DFT results

* tetragonal Pt₃Ni₄Cu (I4/mmm, No. 139): rVV10 volume 13 Å³ per atom
* rhombohedral CaMgPH (R3̄m, No. 166): r2SCAN volume 19 Å³ per atom
* Zn3STe2 (C222): MACE-MPA-0 (machine-learned potential) volume 24 Å³ per atom
* Si3N (Cmmm): rev-vdW-DF2 volume 33 Å³ per atom
* trigonal Sr₃Ag₂Zn₂Sb₄ (P3̄m1, No. 164): SOGGA volume 27 Å³ per atom
* trigonal TiNb₃S₄Se₄ (P3m1, No. 156), 4.5 GPa: rVV10 volume 20 Å³ per atom
* C2H6N4S2 (P21/c): HSE06+D3 volume 11 Å³ per atom
* 9R-BaRuO3 (R-3m): PBEsol volume 13 Å³ per atom; vs lab value: volume 13.78 Å³/atom (diffraction)